SeTe3Zr2 (P-3m1, No. 164), 2D sheet, 2-layer-thick film
functional: r²SCAN+SOC
density of electronic states g(E) within roughly 0.2 eV on either side of the Fermi level: 0.146 states/eV per atom

Ag2AlGaTe4 (Pc, No. 7)
functional: HSE
remark: doubtful: it includes the strain energy of another functional's geometry
E_form: -0.37 eV atom⁻¹

Co5Pt2 (C2/m, No. 12)
functional: GGA-PBEsol
bulk elastic modulus: 248 GPa

AsIrTe(001) slab (P2_1/c, No. 14), d_slab = 12.4 Å
functional: r²SCAN
surface energy σ: 0.97 J/m^2

In2Ni(010) slab (Fddd, No. 70), d_slab = 7.0 Å
functional: DFT-LDA
work function: 4.25 eV

Ba3N6Sr3Ta2 (Pm, No. 6)
functional: SG4
average electron effective mass: 0.80 m₀

Au2Cu3InSn6 (Cm, No. 8), neutral tin vacancy (next to 2 Au, 3 Cu, 1 In and 3 Sn), 36-atom supercell, elemental reference states
functional: HSE
remark: doubtful: it includes the strain energy of another functional's geometry
formation energy: 0.13 eV

As2Ga3InN2 (P3m1, No. 156), neutral arsenic vacancy (next to 1 Ga and 3 In), 32-atom supercell, elemental reference states
functional: r²SCAN+D4
remark: doubtful: it includes the strain energy of another functional's geometry
formation energy: -0.27 eV

CaGaGeRh3 (P-6m2, No. 187), lithium-for-gallium substitution, 1-in-6 replacement
functional: HSEsol
density of electronic states g(E) within roughly 0.4 eV on either side of the Fermi level: 0.338 states/eV per atom

Pb3PdSr (Fmm2, No. 42)
functional: GGA-PBEsol
density of electronic states g(E) within roughly 0.4 eV on either side of the Fermi level: 0.383 states/eV per atom

HfTa4Zr (F-43m, No. 216)
functional: HSE
density of electronic states g(E) within roughly 0.4 eV on either side of the Fermi level: 1.602 states/eV per atom

Cl3CrRb(100) slab (C2/c, No. 15), d_slab = 12.0 Å
functional: HSE
remark: not the ground state
ionization potential: 5.25 eV

Ba2IKO6 (R-3, No. 148), neutral interstitial fluorine, 30-atom supercell, elemental reference states
functional: GGA-PBEsol
formation energy: -0.41 eV

Cl2MoO2, 2D sheet
functional: r²SCAN
length of lattice vector a: 3.953 Å
b-axis lattice constant: 7.766 Å
thickness t measured between outermost atomic centres: 4.466 Å

Cr6Ge6Sc(10-11) slab (P6/mmm, No. 191), d_slab = 3.8 Å
functional: r²SCAN+rVV10
remark: doubtful: the cells may be in different spin or electronic states, so their differences needn't come from the stated change
work function: 4.71 eV

GeO8Pb3 (P2, No. 3)
functional: TM
energy of mixing ΔE_mix (reference states: PbO2 and GeO2, both in space group Pbcn): 38.36 meV/atom

Be2MgTe3(010) slab (Cc, No. 9), d_slab = 12.6 Å
functional: mBEEF
ionization potential: 5.76 eV

Li6CoO4 (P42/nmc), Mn substituting for Li (site 2 of 2), 4.17% Mn
functional: PBEsol+SOC
theoretical HOMO-LUMO energy gap ΔEHL: 0.131 eV

CdGeNa2O4 (I-4, No. 82)
functional: DFT-LDA
theoretical band gap: 2.04 eV

PuSe (Fm-3m, No. 225)
functional: MACE-MPA-0 (machine-learned potential)
average volume per atom: 25.3 Å³/atom
lab value: volume 24.05 Å³/atom (diffraction)

Cs2PuO2Br4 (C2/m)
functional: GGA-PBEsol
maximum site-projected spin moment: 2.351 μB

YPd2Al (P63/mmc), neutral Y-on-Al antisite, 32-atom cell, from the pure elements
functional: rMS-RPBEl
remark: doubtful: it includes the strain energy of another functional's geometry
formation energy: 1.15 eV

CaCo4Sn6(001) slab (I-42m, No. 121), d_slab = 13.9 Å
functional: HSE
density of electronic states g(E) within roughly 0.2 eV on either side of the Fermi level: 0.408 states/eV per atom

I2NbSeTe (C2/m, No. 12)
functional: TASK
average electron effective mass: 0.81 m₀